With hybrid DFT (HSE06), we obtain for Al2NP (P3m1, no. 156) a calculated minimum vertical band gap of 0.657 eV.

With QSGW, we obtain for zincblende MgTe a calculated minimum vertical band gap of 4.337 eV. Experiment gives it a band gap of 3.4 eV (zincblende, direct, low temperature).

With DD-PBE0, we obtain for Li2ZnGeS4 (I-42m) a calculated minimum vertical band gap of 3.799 eV. In experiments on Li2ZnGeS4 (β, monoclinic, Pc), the band gap is 3.49 eV.

With hybrid DFT (HSE06), we obtain for Ca2HgF6 (calcium mercury fluoride) (Immm, no. 71) ((001) in-plane biaxial strain of +2.4%) a calculated minimum vertical band gap of 5.165 eV.

With AM05, we obtain for CdInGaSe2Te2 (C2, no. 5) (at 2 GPa) a calculated minimum vertical band gap of 1.021 eV.

Calculations on Cs5AuBr4 (cesium gold bromide) (I4/mmm, no. 139) with HISS yield a calculated minimum vertical band gap of 3.286 eV.

With MVS, we obtain for MgCdO2 (magnesium cadmium oxide) (R3m, no. 160) a calculated minimum vertical band gap of 1.421 eV.

Calculations on BaSr2Bi2 (P-3m1) (on the lattice of BaSr2Sb2) with hybrid DFT (HSE06) (remark: doubtful: two programs disagree under PBEsol) yield a calculated minimum vertical band gap of 1.514 eV.

With DFT (LDA), we obtain for Sc2AlN3 (scandium aluminum nitride) (I4/mmm, no. 139) (ε = +2.25% along [001], all other strain components zero) a calculated minimum vertical band gap of 0.350 eV.

Calculations on Li2TlAsO4 (I-42m, no. 121) with r2SCAN+D3(BJ) yield a calculated minimum vertical band gap of 3.328 eV.

Calculations on In2SbGaAlAs5 (Cm, no. 8) (ε = +4.5% along [001], all other strain components zero) with B1WC yield a calculated minimum vertical band gap of 1.183 eV.

With hybrid DFT (HSE06), we obtain for Ca4TeSe3 (Pm-3m, no. 221) a calculated minimum vertical band gap of 2.786 eV.

With rev-vdW-DF2, we obtain for 1T-HfS2 (P-3m1) (+1.2% shear strain between [1-100] and [11-20]) a calculated minimum vertical band gap of 1.814 eV.

Calculations on InGa3O6 (indium gallium oxide) (R-3, no. 148) (lattice parameters set to InAl3O6 values) with hybrid DFT (HSE06) yield a calculated minimum vertical band gap of 4.894 eV. Experiment gives In0.5Ga1.5O3 (alloy, monoclinic beta-Ga2O3 type (dominant), C2/m) a band gap of 4.55 eV (film).

Calculations on 3R-Lu2CCl2 with HSE06+D3(BJ) yield a calculated minimum vertical band gap of 1.846 eV.

Calculations on SrSnSe2 (R-3m) with r2SCAN0 yield a calculated minimum vertical band gap of 2.388 eV.

With DFT (LDA), we obtain for CdAlAsSe (R3m, no. 160) a calculated minimum vertical band gap of 0.830 eV.

With PBE0-1/3, we obtain for zinc-blende SiGe (at 1.5 GPa) a calculated minimum vertical band gap of 4.038 eV.

With ωB97X, we obtain for RbAgTe (rubidium silver telluride) (P-6m2, no. 187) a calculated minimum vertical band gap of 5.368 eV.

Calculations on CuAlC4N4 (P-43m, no. 215) with hybrid DFT (HSE06) yield a calculated minimum vertical band gap of 4.571 eV.

Calculations on KSr2InBr6 (potassium strontium indium bromide) (R3, no. 146) with hybrid DFT (HSE06) yield a calculated minimum vertical band gap of 4.473 eV and a directionally averaged hole effective mass (harmonic mean) of 6.328 m_0.

Calculations on Mo3Se4TeS (Cm) with hybrid DFT (HSE06) yield a calculated minimum vertical band gap of 0.871 eV.

Calculations on MgZn2S2Se (P3m1, no. 156) (lattice parameters set to CdZn2S2Se values) with GW (G0W0 from HSE06) yield a calculated minimum vertical band gap of 3.282 eV.

Calculations on Rb2MgCdF6 (Fm-3m) (+2.25% biaxial strain in the (001) plane, other dimensions held) with hybrid DFT (HSE06) yield a calculated minimum vertical band gap of 7.150 eV.